When a ZrO2(100) slab in Pca2_1 (t_film = 8.0 Å) is calculated with r²SCAN+rVV10 (remark: doubtful: the cells may differ in a second way, such as a distortion that only some of them made, so their differences needn't come from the stated change), the ionization potential is 7.64 eV.
We ran PET-OMat-S (machine-learned potential) on an I_Se center (site 1 of 3) in Cd4Se3Te in P3m1 (+2.4% biaxial strain in the (0001) plane, 1/12 doping) and found that its energy of substitution is 0.34 eV.
When a V_O (q = 0) center (next to 1 Si) in Zr2GeSiO8 in I-4 (simulation box of 24 atoms) is calculated with LDA, the calculated largest eigenvalue gap in the neighborhood of the Fermi level is 2.047 eV and the calculated HOMO-LUMO gap is 2.047 eV.
When the (010) surface of ZrHfO4 in Pmmn (3.5 Å film) is calculated with PBE, the ionization potential is 6.28 eV.
We ran AM05 on a V_Si (q = 0) center in PbGeCSi in R3m (simulation box of 28 atoms) and found that its DOS near EF (about ±0.4 eV) is 0.289 states/eV per atom.
When a face-centered cubic Pd(001) slab (t_film = 9.7 Å) is calculated with PBEsol, the workfunction is 5.22 eV. Experimentally, Pd (Fm-3m) has a work function of 5.22 eV (polycrystal, photoelectric effect).
We ran HSE03 on a 2D sheet of GaInSSe in R3m (1L nanosheet) and found that its electron affinity χ is 4.21 eV.
We ran PBE on a WNbCN(010) slab in Cm (t_film = 8.7 Å) and found that its DOS near EF (about ±0.2 eV) is 0.517 states/eV per atom.
When a 2D sheet of 3R-MoTe2 (1L nanosheet) is calculated with rev-vdW-DF2, the electron affinity χ is 3.99 eV. In experiments on MoTe2 (P63/mmc), the electron affinity is 4.14 eV (film, 5.6 nm, UPS valence edge combined with the Tauc gap).
When a 2D sheet of Sn3S2Se4 in Cm (1L nanosheet) is calculated with PBE+D3(BJ), the calculated lowest direct band-gap energy E_dir is 0.834 eV.
When a neutral As interstitial in GaAl5As6 in C2/m (36-atom cell) is calculated with PBE, the largest atomic shift in the host crystal is 1.979 angstrom.
We ran PBE+D3(BJ) on Cu2SeTe in Pmm2 and found that its lattice parameter a is 3.048 angstrom, its b-axis length is 3.951 angstrom and its c-axis length is 6.425 angstrom.
We ran LDA on a Sc_i (q = 0) center in InScO3 in R32 (simulation box of 40 atoms) and found that its calculated largest eigenvalue gap in the neighborhood of the Fermi level is 1.872 eV and its calculated HOMO-LUMO gap is 0.000 eV.
When a neutral Si vacancy (site 3 of 8) in GeSi15 in Amm2 (32-atom cell, Si-rich) is calculated with LAK (remark: doubtful: it includes the strain energy of another functional's geometry), the E_form is 3.83 eV.
When a Fe_Zn center (site 1 of 3) in Zn3MgO4 in P3m1 (on 1 of 12 sublattice sites) is calculated with HSE06, the calculated HOMO-LUMO gap is 0.000 eV, the net spin magnetic moment per cell is 4.014 Bohr magnetons and the largest atomic spin magnetic moment is 3.608 Bohr magnetons.
When the (001) surface of TiO2-II in Pbcn (9.8 Å film) is calculated with r²SCAN, the electron affinity χ is 4.41 eV. Experimentally, TiO2 (phase not stated) has an electron affinity of 3.9 eV.
When a S_N (q = 0) center in In2NS in R-3m (simulation box of 28 atoms) is calculated with PBE, the average nearest-neighbor outward relaxation at the defect site is 0.218 angstrom and the largest atomic shift in the host crystal is 0.227 angstrom.
When an Al4CuRu(100) slab in P4/nmm (t_film = 8.3 Å) is calculated with r²SCAN+SOC, the workfunction is 4.17 eV.
We ran PW91 on α-quartz SiO2 in P3_221 (remark: doubtful: it includes the strain energy of another functional's geometry) and found that its formation enthalpy is -2.75 eV per atom. In experiments on SiO2 (P3221), the formation enthalpy is -910.94 kJ/mol (alpha, 298 K).
When GeCSi6 in Pm is calculated with PET-OMat-S (machine-learned potential), the formation energy referenced to the P2/m phases of GeSi3 and CSi3 is 17.94 meV atom⁻¹.
We ran PBEsol on gamma-AlH3 and found that its lattice parameter a is 5.412 angstrom, its b-axis length is 7.331 angstrom and its c-axis length is 5.735 angstrom. Measurements on AlH3 (Pnnm) find a = 5.381, b = 7.356, c = 5.775 Å (synchrotron X-ray powder diffraction, on the paper's own axes).
When a Fe_Co center in Ni3CoO4 in Cmmm (on 1 of 4 sublattice sites) is calculated with HSE03, the net spin magnetic moment per cell is 37 Bohr magnetons and the largest atomic spin magnetic moment is 3.462 Bohr magnetons.
When a CdS(10-10) slab in P6_3/mmc (t_film = 9.9 Å) is calculated with HSE06@PBE, the calculated Eg is 1.35 eV. In the lab, bulk CdS (greenockite, P63mc) shows a band gap of 2.4 eV.
When a B2 CsCl(110) slab (t_film = 11.5 Å) is calculated with HSE06@PBE, the calculated lowest direct band-gap energy E_dir is 5.656 eV. As measured, bulk CsCl (Pm-3m) has a band gap of 8.3 eV.
When an alpha-Zr(11-20) slab in P6_3/mmc (t_film = 8.1 Å) is calculated with PBE, the ⟨dNN⟩ is 3.045 angstrom, the geometric slab thickness excluding atomic radii is 6.149 angstrom and the minimum atomic pair distance r_min is 3.037 angstrom.
When a Ni2MnGe2(001) slab in Cmcm (t_film = 4.8 Å) is calculated with LDA (remark: doubtful), the DOS near EF (about ±0.2 eV) is 1.450 states/eV per atom.
We ran PBEsol on the (110) surface of LaNiSi in I41md (7.3 Å film) and found that its DOS near EF (about ±0.2 eV) is 0.667 states/eV per atom.
We ran PBEsol on an As_Te center (site 4 of 5) in ZnCd5SeTe5 in P3m1 (on 1 of 15 sublattice sites) (remark: doubtful) and found that its calculated largest eigenvalue gap in the neighborhood of the Fermi level is 0.269 eV.
When a Fe_Ni center in NiAs-type NiSb (with 6.25% iron) is calculated with PBEsol, the lattice parameter a is 3.910 angstrom, the c-axis length is 5.076 angstrom, the mean distance between the dopant and its 8 nearest neighbours is 2.564 angstrom and the relative change in mean atomic volume is -0.224 %.
We ran PBEsol on a (110) film of Cd2As2O7 (about 11 Å thick, with Se for the outermost O) and found that its ionization potential is 6.35 eV.
When a Sn_Sc center (site 1 of 2) in In2Sc3N5 in Immm (on 1 of 9 sublattice sites) is calculated with LDA, the lattice parameter a is 3.198 angstrom, the b-axis length is 4.532 angstrom, the c-axis length is 15.96 angstrom, the mean distance between the dopant and its 6 nearest neighbours is 2.222 angstrom and the relative change in mean atomic volume is 0.695 %.
When Al4Ga2AsP2Sb3 in Pm is calculated with PET-OMat-S (machine-learned potential), the formation enthalpy is -0.26 eV per atom.